BaFRhSb (space group P4/nmm, No. 129) / r²SCAN / volume scaling exponent of the magnetic moment 3.40 / hydrostatic bulk modulus 59.3 GPa
Ba4GaSn3 (space group Pmm2, No. 25) / r²SCAN / volume scaling exponent of the magnetic moment -0.70 / hydrostatic bulk modulus 29.1 GPa
Ga3SnSr4 (space group Pmm2, No. 25) / r²SCAN / volume scaling exponent of the magnetic moment -0.50 / hydrostatic bulk modulus 33.3 GPa
O6V2Zr (space group Cm, No. 8) / r2SCAN+U / volume scaling exponent of the magnetic moment 0.26 / hydrostatic bulk modulus 159 GPa
AlTi2Zn2 (space group Cmmm, No. 65) / r²SCAN / volume scaling exponent of the magnetic moment 0.92 / hydrostatic bulk modulus 115 GPa
MnPRh (space group P-62m, No. 189) / r²SCAN / volume scaling exponent of the magnetic moment 0.72 / hydrostatic bulk modulus 169 GPa; vs lab value: bulk modulus 213.5 GPa (high-pressure X-ray diffraction)
B2Co5InSc2 (space group P4/mbm, No. 127) / r²SCAN / volume scaling exponent of the magnetic moment 4.32 / hydrostatic bulk modulus 169 GPa
Cr4LaN4 (space group I4/m, No. 87) / r²SCAN / volume scaling exponent of the magnetic moment 1.09 / hydrostatic bulk modulus 182 GPa
FeGa3Ge2Y3 (space group P-62m, No. 189) / r²SCAN / volume scaling exponent of the magnetic moment 1.19 / hydrostatic bulk modulus 85.2 GPa
Co2Ga3Y2 (space group C2/m, No. 12) / r²SCAN / volume scaling exponent of the magnetic moment 5.59 / hydrostatic bulk modulus 87.4 GPa
FePtRuTa (space group Pmmm, No. 47) / r²SCAN / volume scaling exponent of the magnetic moment 1.17 / hydrostatic bulk modulus 248 GPa
HfFe2Pd9 (space group P4/mmm) / r²SCAN / volume scaling exponent of the magnetic moment 0.06 / hydrostatic bulk modulus 187 GPa
Co3Hf2Sc2 (space group R-3m, No. 166) / r²SCAN / volume scaling exponent of the magnetic moment 4.42 / hydrostatic bulk modulus 104 GPa
Cr3Mn (space group Immm) / r²SCAN / volume scaling exponent of the magnetic moment 1.22 / hydrostatic bulk modulus 84.0 GPa
GaPt4V5 (space group P4/mmm, No. 123) / r²SCAN / volume scaling exponent of the magnetic moment 3.21 / hydrostatic bulk modulus 195 GPa
AsMnRh (space group P-62m, No. 189) / r²SCAN / volume scaling exponent of the magnetic moment 0.50 / hydrostatic bulk modulus 146 GPa; vs lab value: bulk modulus 117.2 GPa (high-pressure X-ray diffraction)
Sr2NiRh4As3 (space group P-4m2) / r²SCAN / volume scaling exponent of the magnetic moment 2.01 / hydrostatic bulk modulus 126 GPa
GaIr2Ni (space group P4/mmm, No. 123) / r²SCAN / volume scaling exponent of the magnetic moment 2.36 / hydrostatic bulk modulus 262 GPa
Sc5Zr4 (space group I4/mmm, No. 139) / r²SCAN / volume scaling exponent of the magnetic moment 8.50 / hydrostatic bulk modulus 63.6 GPa
CuC5O2N2H3Br (space group Pmc21, No. 26) / r2SCAN+rVV10 / volume scaling exponent of the magnetic moment 0.03 / hydrostatic bulk modulus 21.4 GPa
CaFe4La3O12 (space group Pm, No. 6) / r2SCAN+U / volume scaling exponent of the magnetic moment 0.15 / hydrostatic bulk modulus 173 GPa
MnAlCr4S8 (space group F-43m) / r²SCAN / volume scaling exponent of the magnetic moment 0.47 / hydrostatic bulk modulus 89.3 GPa
Ni9RuAl2 (space group P4/mmm) / r²SCAN / volume scaling exponent of the magnetic moment 1.30 / hydrostatic bulk modulus 207 GPa
CoMn2 (space group Imma, No. 74) / r²SCAN / volume scaling exponent of the magnetic moment 0.68 / hydrostatic bulk modulus 123 GPa